Computed values

crystal & space group & system & method & result & experimental value \\
\hline
ZrOHI & R-3m & at 4 GPa & PET-OMAD-S+D3(BJ) (machine-learned potential) & lowest optical phonon frequency at Γ (imaginary shown as negative) 64.35 cm⁻¹ & - \\
VPtNi & P-6m2 & - & HISS & lowest optical phonon frequency at Γ (imaginary shown as negative) 70.86 cm⁻¹ & - \\
AgCuTlInTe4 & I-4 & - & DFT-LDA & lowest optical phonon frequency at Γ (imaginary shown as negative) 34.83 cm⁻¹ & - \\
2H-tin(IV) sulfide & - & - & r2SCAN+D3(BJ) & lowest optical phonon frequency at Γ (imaginary shown as negative) 209.4 cm⁻¹; lattice thermal conductivity at 300 K, averaged over x, y and z 11.67 W/mK; κ_ph(300 K) perpendicular to the c axis 16.39 W/mK; directionally averaged lattice thermal conductivity at 300 K without isotope scattering 11.93 W/mK & SnS2 (P-3m1): thermal conductivity = 3.45 W/(m K) (nanostructure, 16 nm, in the basal plane, 295 K, microfabricated thermoelectric measurement platform) \\